Calculated properties

VTa4NbC6 in P3m1
functional: rMS-RPBEl
enthalpy of formation: -0.56 eV/atom

Be2SnSiP4 in #82
functional: GGA-PBEsol
electron effective mass: 0.32 m0

Zr2CO in #166, -0.5% strain applied along the [0001] axis
functional: HISS+SOC
near-Fermi-level density of states (DOS, window half-width ≈ 0.2 eV): 0.212 states/eV per atom
Fermi velocity averaged over the Fermi surface: 7.901 10⁵ m/s
E_strain: 0.309 meV/atom
stress along the uniaxial loading direction (positive for tension): -1.572 GPa

Nb4V2CN in #164
functional: r2SCAN meta-GGA
enthalpy of formation: -0.38 eV/atom

perovskite RbVF3
functional: GGA-PBEsol
mean atomic volume: 14.2 Å³ per atom
lab value: volume 14.63 Å³/atom (diffraction)

SrZn2AlGe in #107
functional: GGA-PBEsol
enthalpy of formation: -0.35 eV/atom

Au4S4IBr3 in P1
functional: rVV10
incompressibility: 27 GPa

arsenopyrite-type iridium pernitride
functional: HSE06 hybrid DFT
computed VBM–CBM gap: 1.18 eV

TiVC in #109
functional: SevenNet-l3i5 (machine-learned potential)
remark: doubtful: it relaxed to a cell whose proportions differ from the given one's by over 8%
incompressibility: 181 GPa

CuAgZnSiS4 in I-4
functional: GGA-PBEsol
remark: doubtful
average high-frequency dielectric constant: 7.488
static refractive index n(0) averaged over directions: 2.736

D022 TaNi3, -1.2% (100) biaxial strain
functional: GGA-PBEsol
lowest q = 0 optical phonon frequency ν_opt (minus sign if imaginary): 171.3 cm^-1

LaBiAl2O6 in #44, -1.5% strain applied along the [100] axis
functional: AM05
computed VBM–CBM gap: 3.44 eV

La4Pt in #10
functional: GGA-PBEsol
lowest q = 0 optical phonon frequency ν_opt (minus sign if imaginary): 26.13 cm^-1

Hf2V3Pt in #166, +1.5% strain applied along the [0001] axis
functional: HSE06 hybrid DFT
near-Fermi-level density of states (DOS, window half-width ≈ 0.2 eV): 0.584 states/eV per atom
E_strain: 2.761 meV/atom
stress along the uniaxial loading direction (positive for tension): 3.736 GPa

Y2Hf2O7 in C2/m
functional: r2SCAN meta-GGA
lowest q = 0 optical phonon frequency ν_opt (minus sign if imaginary): 65.76 cm^-1

Hg5S4Se in #82
functional: r2SCAN meta-GGA
mean atomic volume: 26.7 Å³ per atom

BiCrF6 in #148
functional: HSE06 hybrid DFT
remark: doubtful: it relaxed to a cell whose proportions differ from the given one's by over 8%
lowest q = 0 optical phonon frequency ν_opt (minus sign if imaginary): 71.11 cm^-1

ZnTeO4 in P2/c, at 8 GPa
functional: r²SCAN+D3(BJ)-ATM
computed VBM–CBM gap: 1.65 eV

MoN2 in P63/mmc, +0.8% uniaxial strain along [1-100]
functional: r2SCAN meta-GGA
mean transverse strain ε_trans: -0.175 %

K2ScSbTe4 in P2/m
functional: HSE06 hybrid DFT
computed VBM–CBM gap: 1.67 eV

SrMgLa2 in #225
functional: MACE-MPA-0 (machine-learned potential)
enthalpy of formation: 0.12 eV/atom

spinel CdAl2O4 in Fd-3m
functional: AM05
average high-frequency dielectric constant: 3.696
static refractive index n(0) averaged over directions: 1.923
optical birefringence (extraordinary minus ordinary): 0.000

Ag2ZnSiO4 in Pc, +0.5% uniaxial strain along [001]
functional: r2SCAN meta-GGA
mean atomic volume: 13.0 Å³ per atom
lab value: unstrained Ag2ZnSiO4 (Pc): volume 12.98 Å³/atom (diffraction)

Sc2AlN3 in Immm
functional: DFT-LDA
computed VBM–CBM gap: 0.38 eV